DFT results

According to rev-vdW-DF2, WN2H2 [P-3m1] has an atomic volume of 8.5 A^3/atom. According to r2SCAN+rVV10, Cu2ZnNiTe4 [I-42m] (wavelength: 633, thickness: 10) has a minimum plasma energy over polarizations of 1.98 eV, an intermediate-to-maximum principal plasma frequency ratio of 0.75, a spectral width of the transparent region above the lowest plasmon frequency of 0.00 eV, a 633 nm reflectivity of 61 %, a plasmonic figure of merit −ε′/ε″ at 633 nm of 1.23 and a color coordinate L* of 69. At the DD-RSH-CAM with spin-orbit coupling level, chalcopyrite cadmium silicon diarsenide shows a calculated band gap of 1.46 eV. Experimentally, CdSiAs2 (I-42d) has a band gap of 1.55 eV. At the r2SCAN+U level, FeSc3O6 [Ia-3] shows a maximum atomic magnetic moment μ_max of 4.05 μ_B, a saturation magnetization of 0.00 T and an E(lowest non-FM order) − E(FM) of -4.3 meV per magnetic atom. At the r2SCAN+rVV10 level, Zn4Ge3Se10 [I-42d] shows a shear modulus G of 25 GPa and an elastic modulus of 63 GPa. At the HSE06 level, AgZn2InTe4 [I-4] shows a calculated band gap of 1.34 eV. At the r2SCANh level, BaPbTi2O6 [Amm2] shows an atomic volume of 12.7 A^3/atom. According to r²SCAN, a (221)-oriented Sm5Ir3 surface [P4/ncc] has an E_surf of 1.09 J m⁻². According to r2SCAN+rVV10, LaTe3 [Cmcm] has a current spin polarisation (positive for majority spin) of 0.00 %, a vF (rms) of 14.49 10⁵ m/s, a lowest plasma frequency ωp along any direction of 0.57 eV, a ρλ figure of merit of 21.6 10⁻¹⁶ Ω m², a resistivity times electron mean free path along the axis where the product is smallest of 14.2 10⁻¹⁶ Ω m² and a maximum directional plasma frequency ωp,max of 7.12 eV. According to r²SCAN, Sr21La6O26 [R3m] has a theoretical density of 5.50 g/cc, an energy relative to the most stable decomposition products of 73 meV per atom, a cohesive energy of 5.43 eV/atom and a density of states at the Fermi level of 0.18 per eV per atom. According to PBEsol, Ti2W3Mo5Re4 [P4/mmm] has an atomic volume of 15.1 A^3/atom. At the r2SCAN+rVV10 level, MgGa2As2Te2S2 [R-3m] shows a shear modulus G of 20 GPa and an elastic modulus of 51 GPa. At the r²SCAN level, a (131)-oriented ScTc2SiC surface [Cmcm] shows a WF of 4.34 eV. At the the bands' velocities (r2SCAN, with PBEsol's spin-orbit correction) level, HfZrN2 [R-3m] (spin-orbit: if heavy) shows a plasma energy ħω_p calculated with r2SCAN, including any SOC shift of 7.79 eV. According to r2SCAN+D4, Li3Se4 [P-6m2] has a formation energy per atom of -0.82 eV/atom. At the r2SCAN+U level, Ag3CuO4 [C2/c] shows a theoretical density of 7.49 g/cc, an energy relative to the most stable decomposition products of 29 meV per atom and a density of states at the Fermi level of 0.06 per eV per atom.